First-principles data

crystal & space group & system & theory & result & observed \\
\hline
ZrWC2 & P-6m2, no. 187 & (11-20) slab, 7.6 Å thick layer & DFT-PBE & WF 3.4 eV & - \\
AuCuSn2 & Pnnm, no. 58 & (010) slab, 3.6 Å thick layer & DFT-PBEsol & E_surf 0.7 J m-2 & - \\
Sn2GeSi3N8 & Imm2, no. 44 & aluminum on the silicon site (4-fold site), 1 out of 6 & DFT-PBE & a-axis lattice constant 5.924 Å; lattice parameter b 5.975 Å; lattice constant c 8.366 Å; mean dopant–neighbour distance over the 4 closest atoms 1.960 Å; lattice volume change on a per-atom basis 1.489 % & - \\
ordered Sb2S0.5Se2.5 & - & neutral selenium vacancy defect (site 2 of 3) in a sheet, cell size N_atoms = 20 & DFT-HSE06 & valence band maximum below the vacuum level 5.0 eV & - \\
ordered Mg0.75Zn0.25O & P4/mmm, no. 123 & - & DFT-PBE & theoretical lowest direct bandgap 3.603 eV & - \\
orthorhombic CaH2 & - & (010) slab, 5.3 Å thick layer & DFT-r2SCAN & E_surf 0.7 J m-2 & - \\
GaYO3 & R-3c, no. 167 & - & DFT-HSE06 & theoretical band-gap energy 5.4 eV & - \\
Ba2ZrSnO6 & P4/mmm, no. 123 & - & DFT-HSE06 & theoretical largest gap near E_F 4.933 eV; theoretical HOMO-LUMO gap 4.933 eV & BaZr0.5Sn0.5O3 (alloy, Pm-3m): band gap = 4.2 eV (UV-vis diffuse reflectance at room temperature) \\